First-principles data

[vdW-DF-cx] hexagonal zirconium monotelluride in No. 187: volume = 24 Å³ per atom; vs expt.: volume = 23.68 Å³/atom (diffraction)
[r2SCAN] CaInVF6 in P312: volume = 18 Å³ per atom
[PBEsol] tetragonal Al4NiCo2Ru in No. 123: volume = 12 Å³ per atom
[SevenNet-l3i5 (machine-learned potential)] rhombohedral CoRhTiGe in No. 160, (0001) biaxial strain, ε = +1.6%: volume = 14 Å³ per atom
[PBEsol] monoclinic ZnCdGeO4 in No. 10: volume = 11 Å³ per atom
[HSE06] rhombohedral Hf5C4O in No. 166: volume = 12 Å³ per atom
[PBEsol] tetragonal Co3Cr in No. 139 (remark: doubtful): volume = 10 Å³ per atom
[EAM (force field)] tetragonal Pd2Co3Fe3 in No. 99, at a pressure of 3 GPa: volume = 12 Å³ per atom